Computed values

Crystal  Space group  Case  Theory  Remark  Result  observed
trigonal Hf8C3N3S2  P-3m1  neutral point defect V_Hf (next to 6 N), 48-atom simulation cell  r2SCAN+D3(BJ)-ATM  -  density of electronic states g(E) within roughly 0.4 eV on either side of the Fermi level 0.239 states/eV per atom  -
tetragonal YNi4Sb2  P42/mnm  neutral point defect V_Y, 28-atom simulation cell  PBEsol  -  density of electronic states g(E) within roughly 0.4 eV on either side of the Fermi level 0.842 states/eV per atom  -
L10 CoPt  P4/mmm  -  HSE06  doubtful: the cells may be in different spin or electronic states, so their differences needn't come from the stated change  density of electronic states g(E) within roughly 0.4 eV on either side of the Fermi level 0.421 states/eV per atom; near-EF spin polarization -50.13 %; maximum site-projected spin moment 2.363 μ_B  ordered moment 1.7 μB (for Co, on a powder)
tetragonal FeAl5  I4/mcm  -  r2SCAN+SOC  -  density of electronic states g(E) within roughly 0.4 eV on either side of the Fermi level 0.572 states/eV per atom  -
tetragonal CaAuGa6  P4/mmm  point defect Cd_Au, site fraction 1/4  r²SCAN  -  density of electronic states g(E) within roughly 0.4 eV on either side of the Fermi level 0.270 states/eV per atom  -
trigonal CaMgCu  P31m  point defect Fe_Cu (next to 3 Ca and 6 Mg), site fraction 1/18  r²SCAN  -  density of electronic states g(E) within roughly 0.4 eV on either side of the Fermi level 0.582 states/eV per atom; near-EF spin polarization -2.02 %; net spin magnetization integrated over the cell 2.377 μ_B; maximum site-projected spin moment 2.943 μ_B  -
TiTaSnTe6  P1  -  rVV10  -  density of electronic states g(E) within roughly 0.4 eV on either side of the Fermi level 0.505 states/eV per atom  -
cubic NiO  -  -  PBEsol  not the ground state  density of electronic states g(E) within roughly 0.4 eV on either side of the Fermi level 0.900 states/eV per atom; maximum site-projected spin moment 0.799 μ_B  ordered moment 1.93 μB (for Ni)
SrVNiAs2  I-4m2  -  r2SCAN+rVV10  -  density of electronic states g(E) within roughly 0.4 eV on either side of the Fermi level 0.485 states/eV per atom; near-EF spin polarization 40.34 %; maximum site-projected spin moment 1.543 μ_B  -
TiNbO4  Cm  -  PBEsol  doubtful: the result may have an error that comes from the set-up or the analysis  density of electronic states g(E) within roughly 0.4 eV on either side of the Fermi level 0.531 states/eV per atom  -
Zr5Ag  P4/mmm  neutral Zr vacancy (site 1 of 3), 24-atom cell  HISS  -  density of electronic states g(E) within roughly 0.4 eV on either side of the Fermi level 0.835 states/eV per atom  -
cubic Ni  Fm-3m  neutral point defect B_i, 27-atom simulation cell  r²SCAN  -  density of electronic states g(E) within roughly 0.4 eV on either side of the Fermi level 1.191 states/eV per atom; near-EF spin polarization -73.74 %; net spin magnetization integrated over the cell 17.72 μ_B; maximum site-projected spin moment 0.753 μ_B  -